First-principles data

Within LDA+U, rutile SnO2 (P42/mnm) is found to have an atomic volume of 12.2 Å³/atom. Measurements on it find a volume of 11.91 Å³/atom (diffraction).

Hf3S5Se (P3m1) was studied in PBE+D3(BJ), where its atomic volume equals 22.0 Å³/atom.

Within MACE-MPA-0 (machine-learned potential), ZrHfZn2O6 (P4/mmm, no. 123) is found to have an atomic volume of 13.9 Å³/atom.

GaIn2Sc5N8 (Cm, no. 8) (+0.75% uniaxial strain along [100]) was studied in PBEsol, where its atomic volume equals 11.4 Å³/atom.